Computed values

formula, symmetry, case, theory, result, measured
Ba2CrO5C, "Pmc21, no. 26", -, r2SCAN+U+rVV10, atomic volume 14.4 A^3/atom, -
Fe2Co3F15, "P1, no. 1", -, r2SCAN+U, ΔH_f -2.32 eV per atom, -
PtSc4Si4, "C2/m, no. 12", -, "a learned potential, on a structure that the potential relaxed and DFT didn't", "volume of the MLFF-optimized structure without DFT optimization 17.19 A^3/atom; MLFF formation energy E_form of the MLFF-optimised structure without DFT re-optimisation -0.914 eV per atom; MLIP energy above competing phases (MLIP-relaxed structure, no DFT relaxation) 41 meV/atom", -
LiCd2InSe4, I-42m, -, r2SCAN+rVV10, atomic volume 27.1 A^3/atom, -
sodium tetrachlorocobaltate(II), "Pnma, no. 62", -, r2SCAN+U+rVV10, crystal density 2.40 g/cm³; energy above the convex hull of competing phases 23 meV/atom, -
BeLi2O2, "P3221, no. 154", -, DFT (r2SCAN), crystal density 2.41 g/cm³; cohesive energy E_c 4.80 eV per atom, -
AgInS2, Pna21, -, an optimally tuned hybrid with spin-orbit coupling, theoretical energy gap 1.92 eV, "band gap = 1.94 eV (powder, diffuse reflectance)"
LiKCs2Cl4, "I-42d, no. 122", -, r2SCAN+rVV10, ΔH_f -2.19 eV per atom, -
Gd2Sr2O5, "R-3m, no. 166", -, DFT (r2SCAN), ΔH_f -3.37 eV per atom, -
NaLi2WO3F3, P21/m, -, r2SCAN+rVV10, B_0 58 GPa, -
ReAu2Br6, "C2/m, no. 12", -, r2SCAN+rVV10, site magnetic moment (max.) 1.83 Bohr magnetons; saturation magnetization 0.00 T; magnetic energy difference ΔE = E_other − E_FM (lowest-energy other order) -13 meV per magnetic atom, -
NiSiP2, "P-1, no. 2", -, DFT (r2SCAN), atomic volume 14.9 A^3/atom, -
HfZnF6, "R-3, no. 148", -, hybrid DFT (HSE06), theoretical energy gap 8.68 eV, -
Y2B4O8(C2O4), P-1, -, DD-r2SCANH with spin-orbit coupling, energy by which the lowest direct gap exceeds the band gap with the DD-r2SCANH functional 0.02 eV, -
BaNb2O6, Pmma, -, DFT (r2SCAN), crystal density 5.48 g/cm³; energy above the convex hull of competing phases 36 meV/atom; cohesive energy E_c 6.63 eV per atom, BaNb2O6 (orthorhombic): density = 5.44 g/cm³ (298 K)
barium diselenide, "C2/c, no. 15", -, DFT (r2SCAN), crystal density 4.84 g/cm³; energy above the convex hull of competing phases -5 meV/atom; cohesive energy E_c 3.99 eV per atom, "density = 4.94 g/cm³ (ThC2 type, X-ray diffraction)"
Eu2HF3, "Pmn21, no. 31", -, hybrid DFT (HSE06), E_g (HSE06) 3.22 eV, -
Sr2As2O3Se2, "C2/c, no. 15", -, hybrid DFT (HSE06), theoretical minimum direct band gap 2.97 eV, -
Mg4Ge2MoO11, "C2, no. 5", no spin, DFT (r2SCAN), crystal density 2.96 g/cm³; cohesive energy E_c 5.22 eV per atom, -
KPtIn2, Cmcm, -, DFT (r2SCAN), crystal density 7.25 g/cm³; energy above the convex hull of competing phases 1 meV/atom; cohesive energy E_c 3.29 eV per atom; total DOS at the Fermi energy 0.43 per eV per atom, -
CaCd(CO3)2, P-6, -, hybrid DFT (HSE06), magnetic moment 0.00 μ_B/atom, -
HP-bismuth trioxide, -, -, hybrid DFT (HSE06), theoretical minimum direct band gap 2.58 eV, "Bi2O3 (β, tetragonal, P-421c): band gap = 2.58 eV"
Ni2V, "Fd-3m, no. 227", -, DFT (r2SCAN), atomic volume 11.6 A^3/atom, Ni2V (Immm): volume = 11.57 Å³/atom (diffraction)
Cr3B2, "P4/mbm, no. 127", -, DFT-PBE, B_0 300 GPa, -
Al2Zn3S6, "R3, no. 146", -, r2SCANh, ΔH_f -1.14 eV per atom, -
double perovskite MnNiTl2O6, -, -, r2SCAN+U, B_0 179 GPa, -
Li2YAl, Cmcm, -, DFT-PBE, ΔH_f -0.13 eV per atom, -
VAgF7, "C2/m, no. 12", -, r2SCAN+U, atomic volume 14.9 A^3/atom, -
Al3AuPt, "P3m1, no. 156", "wavelength: 633, thickness: 10", r2SCAN+rVV10, chroma C* 3; planar-surface α_s 48 %; visible light transmittance of a 10 nm thick film 21 %; energy width of the hyperbolic regime 0.00 eV, -
FrAgAt2, P4/nmm, -, r2SCAN+rVV10, atomic volume 45.3 A^3/atom, -
cubic thallium manganese trichloride, -, -, r2SCAN+U+rVV10 fit to orders, spin-wave bandwidth (total-energy mapping method) 18 meV; Curie-Weiss temperature from energy mapping -215 K; magnon velocity from energy mapping 7.8 km/s, "Curie-Weiss temperature = -231 K (powder, fit above 160 K)"
CrCsO2, "I-4, no. 82", -, hybrid DFT (HSE06), theoretical energy gap 0.58 eV, -